DFT results

Experiment gives ScNbO4 (monoclinic wolframite-type, P2/c) a band gap of 4.8 eV (powder, UV-vis diffuse reflectance). ScNbO₄ (scandium niobate) (space group #88) was studied in GGA-PBEsol, where its calculated smallest valence-to-conduction band gap at the same k-point equals 3.614 eV. Ga3Al5N8 (space group Pm) (Pm order with 58% unlike pairs) was studied in rev-vdW-DF2, where its calculated smallest valence-to-conduction band gap at the same k-point equals 3.308 eV. When Sb2O3 (Pccn) is measured, the optical gap is 3.32 eV (taking the transition as direct, at an unstated temperature, by diffuse reflectance, on a powder). Sb₂O₃ (antimony trioxide) (space group #186) (at a pressure of 12 GPa) was studied in GLLB-SC, where its calculated smallest valence-to-conduction band gap at the same k-point equals 1.480 eV. As measured, unstrained Ta2O5 (Amm2) has a band gap of 4.0 eV (powder, diffuse reflectance). Ta₂O₅ (tantalum pentoxide) (space group #12) ((010) biaxial strain, ε = -2.25%) was studied in DD-RSH-CAM, where its calculated smallest valence-to-conduction band gap at the same k-point equals 6.363 eV. CaCu₂O₂ (space group #141) was studied in LDA, where its calculated smallest valence-to-conduction band gap at the same k-point equals 1.419 eV. Within rev-vdW-DF2, C₂₈H₁₆N₂ (space group #15) is found to have a calculated smallest valence-to-conduction band gap at the same k-point of 1.571 eV. Within r²SCAN+SOC, Mg₃Cd₄Se₇ (space group #160) is found to have a calculated smallest valence-to-conduction band gap at the same k-point of 1.343 eV. Hf₂FePtSb₂ (space group #122) ((001) biaxial strain, ε∥ = +2.4%, ε⊥ = 0) was studied in AK13, where its calculated smallest valence-to-conduction band gap at the same k-point equals 1.238 eV. Within N12, YCu₂BiO₂Se₂ (space group #35) (at a pressure of 10 GPa) is found to have a calculated smallest valence-to-conduction band gap at the same k-point of 1.542 eV. Within HSE, Ga4Al3SbAs6 (space group R3m) is found to have a calculated smallest valence-to-conduction band gap at the same k-point of 0.751 eV. Within TASK, CClN (space group #107) (at a pressure of 4 GPa) is found to have a calculated smallest valence-to-conduction band gap at the same k-point of 5.894 eV. Within GLLB-SC, Ba₂PbS₃ (space group #164) is found to have a calculated smallest valence-to-conduction band gap at the same k-point of 3.785 eV.